We ran HISS on BaMoF₆(112̄0) (space group R3̄m) (d_slab = 11.2 Å) and found that its magnetic moment is 0.25 Bohr magnetons per atom.

We ran HSE on La₃Pt₄Ga₄ (space group Immm) and found that its E_f is -1.10 eV per atom.

We ran MS1 on FrCdI3 (space group C2/m) (remark: doubtful: it includes the strain energy of another functional's geometry) and found that its E_f is -1.13 eV per atom.

When a (010) film of TaIr₂ (thickness ≈ 12 Å) is calculated with r²SCAN, the E_vac − E_F is 5.08 eV.

When a neutral Pd vacancy in WPd12 (space group Im-3) (26-atom cell, W-rich) is calculated with GGA-PBEsol, the formation energy E_f is 1.57 eV.

We ran HSE06+D3(BJ) on a sheet of NbW₄S₁₀ (space group Cm) (number of layers: 1) and found that its calculated electronic band gap is 0.00 eV.

We ran vdW-DF-cx on KOsOBr4 (space group C2/m) and found that its near-Fermi-level density of states (DOS, window half-width ≈ 0.2 eV) is 0.922 states/eV per atom and its largest local magnetic moment (spin contribution) is 0.002 μ_B.

We ran MACE-MPA-0 (machine-learned potential) on SrReO₃ (space group C2/m) and found that its mean atomic volume is 16.0 Å³/atom.

Experiment gives ScVO4 (I41/amd) an optical gap of 3.49 eV (77 K, lowest band of the luminescence excitation spectrum). We ran HISS on scheelite scandium vanadate and found that its calculated largest spacing between adjacent energy levels near the Fermi level is 4.943 eV and its calculated highest occupied to lowest unoccupied eigenvalue gap is 4.943 eV.

We ran LDA on In₂PSb(100) (space group C2) (d_slab = 4.4 Å) and found that its electron affinity is 3.86 eV.

When the (11-20) surface of MgYAlGe2 (space group P3m1) (8.5 Å film) is calculated with r²SCAN, the γ_surf is 1.08 J/m2.

We ran r2SCAN+SOC on a neutral Ti vacancy defect (VTi) in ZrTi₂TaGe₂ (space group P4mm) (relative to the pure elements, supercell of 24 atoms) and found that its formation energy E_f is 1.79 eV.